DFT results

Compound; Symmetry; Case; Method; Remark; V/N [Å³/atom]; measured
K6NiBi3Sb2; Pmmn; -; DFT-PBE; -; 40.1; -
GeSi2O6; C2; +2% uniaxial strain along [001]; DFT-PBEsol; -; 13.2; -
3C-SiC; F-43m, no. 216; -1.5% uniaxial strain along [110]; DFT-PBE; -; 10.4; unstrained SiC (F-43m): volume = 10.35 Å³/atom (diffraction)
ScAlN2; P4/mmm; -; DFT-PBEsol; -; 9.9; -
Zr2Si3C5; R3m, no. 160; -; PET-OMat-S (machine-learned potential); -; 12.8; -
GeSiO4; Cmmm; -0.75% biaxial strain in the (001) plane; rigid-ion Morse (force field); -; 8.8; -
PbCdS2; R3m; at 6 GPa; SCAN; -; 26.3; -
TaW; R-3m, no. 166; -; MS2; -; 17.0; -
CoMn; Pmmn, no. 59; -; PET-OMat-S (machine-learned potential); -; 10.3; -
Rb2AgMnF6; Fm-3m, no. 225; -0.8% uniaxial strain along [111]; DFT-PBEsol; -; 15.7; -
ordered Zr0.25Ti0.75O2; Pm, no. 6; +1% uniaxial strain along [100]; PET-OMat-S (machine-learned potential); -; 18.2; -
tetragonal PbTiO3; -; -1% biaxial strain in the (110) plane; DFT-PBE; doubtful: it relaxed to a cell whose proportions differ from the given one's by over 8%; 13.8; unstrained PbTiO3 (P4mm): volume = 12.68 Å³/atom (298 K, diffraction)
LaLuSc2O6; I-42m; -; DFT (r2SCAN); -; 12.6; -
InGaAlN3; Cm, no. 8; +2% uniaxial strain along [100]; DFT-PBE; -; 12.8; -
ordered Sn0.5Ge0.5Pb6; R3m, no. 160; -; AM05; -; 40.6; -
LiZnAuSn; F-43m, no. 216; -; PET-OMAD-S (machine-learned potential); -; 17.1; -